Task: estimate the HSE06 result for hexagonal CePdP (P63/mmc).
Answer: calculated E_gap 0.00 eV

Task: estimate the HSE06 result for orthorhombic SrCaSn (Pnma).
Answer: calculated E_gap 0.67 eV

Task: estimate the HSE06 result for K3Al2As3 (F-43m).
Answer: calculated E_gap 0.00 eV

Q: What does DD-RSH-CAM with spin-orbit coupling give for rhombohedral ordered Cd0.5Zn0.5Se0.5S0.5 (R3m)?
A: The calculated E_gap is 2.71 eV.
Experimentally, Cd0.5Zn0.5Se0.5S0.5 (wurtzite, P63mc) has a band gap of 2.43 eV (film, 300 K, optical transmission).

Q: What does HSE06 give for orthorhombic CsYMgSe3 (Cmcm)?
A: The calculated E_gap is 3.37 eV.

Task: estimate the DD-r²SCANH with spin-orbit coupling result for tetragonal Na2MoO4 (I-42d).
Answer: calculated E_gap 8.55 eV
In the lab, Na2MoO4 (Fd-3m) shows an optical gap of 4.57 eV (absorption edge from [F(R)hv]^2 plot, UV-Vis diffuse reflectance).

Task: estimate the HSE06 result for orthorhombic YAlGeO5 (Pbam).
Answer: calculated E_gap 5.95 eV

Task: estimate the DD-r²SCANH result for monoclinic ScOF (P21/c).
Answer: calculated E_gap 7.88 eV

Q: What does PBEsol give for TaSBr (Imm2)?
A: The calculated E_gap is 0.00 eV.

Task: estimate the G0W0 with spin-orbit coupling result for RbNaMoO4 (I-4).
Answer: calculated E_gap 7.76 eV

Q: What does r²SCAN give for tetragonal Hf5NiSb2 (I4/mcm)?
A: The calculated E_gap is 0.00 eV.

Q: What does HSE06 give for PbCd(BO3)2 (R-3)?
A: The calculated E_gap is 2.89 eV.